Computed values

Li3PS2Se2 in P-42m (Cmm2 order with 57% unlike pairs) was studied in DFT-PBE (remark: doubtful: the cells may differ in a second way, such as a distortion that only some of them made, so their differences needn't come from the stated change), where its volume equals 21.6 Å³/atom.

SnO2 (tin(IV) oxide) in C2/c was studied in rigid-ion Morse (force field), where its volume equals 16.8 Å³/atom. Measurements on SnO2 (P42/mnm) find a volume of 11.91 Å³/atom (diffraction).

Cs2MgCoF6 in P4/mmm was studied in PBE+U, where its volume equals 15.5 Å³/atom.

Within DFT (LDA), beta-tridymite SiO2 in P63/mmc (-1% uniaxial strain along [1-100]) is found to have a volume of 16.8 Å³/atom. As measured, unstrained SiO2 (P63/mmc) has a volume of 15.23 Å³/atom (diffraction).

Nb2O5 in Pmmn was studied in DFT-r2SCAN, where its volume equals 14.0 Å³/atom. In experiments on Nb2O5 (C2/c), the volume is 11.91 Å³/atom (diffraction).

GeSiO4 in Cmmm (+1.5% uniaxial strain along [100]) was studied in rigid-ion Morse (force field), where its volume equals 8.9 Å³/atom.

ZnCdSSe in P3m1 was studied in DFT-PBE, where its volume equals 24.8 Å³/atom.

Within MACE-MPA-0 (machine-learned potential), Cu5In3O4 in C2/m (at 20 GPa) is found to have a volume of 12.4 Å³/atom.

Al2GaInN4 in Pm (+1.2% biaxial strain in the (010) plane) was studied in PET-MAD-S 1.6 (machine-learned potential), where its volume equals 12.0 Å³/atom.

Within DFT-PBEsol, NbBiSr2O6 in Pmm2 (at 4 GPa) is found to have a volume of 15.7 Å³/atom.

Bi4Sr3 in Fdd2 was studied in SevenNet-0 (machine-learned potential), where its volume equals 37.0 Å³/atom.

Ruddlesden–Popper Ti3La2Li2O10 (+1% biaxial strain in the (110) plane) was studied in DFT-PBEsol, where its volume equals 11.5 Å³/atom.

AlAgSSe in R3m was studied in PET-OMAD-S+D3(BJ) (machine-learned potential), where its volume equals 22.2 Å³/atom.

FeScGe in P-62m was studied in CHGNet 0.3.0 (machine-learned potential), where its volume equals 15.9 Å³/atom.

Within MACE-MPA-0 (machine-learned potential), Na3SbO3 in I-43m (at 3 GPa) is found to have a volume of 14.9 Å³/atom.

PbCdNa2 in F-43m was studied in DFT-PBEsol, where its volume equals 24.6 Å³/atom. Experiment gives PbCdNa2 (F-43m) a volume of 25.22 Å³/atom (diffraction).

Within PET-OMat-S+D3(BJ) (machine-learned potential), WTiBi2O8 in C2 (+2.4% uniaxial strain along [010]) is found to have a volume of 13.1 Å³/atom.

Within PET-OMAD-S (machine-learned potential), AlGaAg2S4 in I-4 (+1.6% biaxial strain in the (001) plane) is found to have a volume of 20.9 Å³/atom.

Within revTPSS, rocksalt indium mononitride is found to have a volume of 12.8 Å³/atom. When InN (P63mc) is measured, the volume is 15.39 Å³/atom (diffraction).

Within DFT-PBE, Zr4HfN5 in R-3m (-1.5% uniaxial strain along [0001]) is found to have a volume of 12.0 Å³/atom.

Ga3Mg in Pm-3m was studied in rev-vdW-DF2, where its volume equals 18.4 Å³/atom.

Within DFT-PBE, TiSnPb2O6 in P4/mmm is found to have a volume of 13.4 Å³/atom.

TiVO4 in Pc (+1% uniaxial strain along [001]) was studied in MACE-MPA-0 (machine-learned potential), where its volume equals 10.6 Å³/atom.

MoWO6 in Cmcm (Cmcm order with 67% unlike pairs) was studied in PET-OMAD-S (machine-learned potential), where its volume equals 14.0 Å³/atom.

In2CuGeO6 in P-6m2 was studied in MACE-MPA-0 (machine-learned potential), where its volume equals 12.1 Å³/atom.

AlBSb2 in C2/m was studied in rVV10, where its volume equals 24.3 Å³/atom.

Within PBE+D3, AlBNAs in P-6m2 (+1% biaxial strain in the (0001) plane) is found to have a volume of 16.0 Å³/atom.

NiCo3Sb6As6 in R-3 was studied in DFT-PBE, where its volume equals 20.8 Å³/atom.

Within DFT-PBEsol, hexagonal tungstia in P6/mmm (-3% biaxial strain in the (10-10) plane) is found to have a volume of 14.3 Å³/atom. Experiment gives unstrained WO3 (P6/mmm) a volume of 14.99 Å³/atom (diffraction).

Within PET-OMat-S (machine-learned potential), Co12Mo2NbTa in P-6m2 (+0.5% biaxial strain in the (0001) plane) is found to have a volume of 11.8 Å³/atom.

Nb3VO8 in Cmmm (-1% uniaxial strain along [010]) was studied in DFT-PBEsol (remark: not the ground state), where its volume equals 11.2 Å³/atom.

HfC in P63/mmc was studied in DFT-PBE, where its volume equals 15.0 Å³/atom.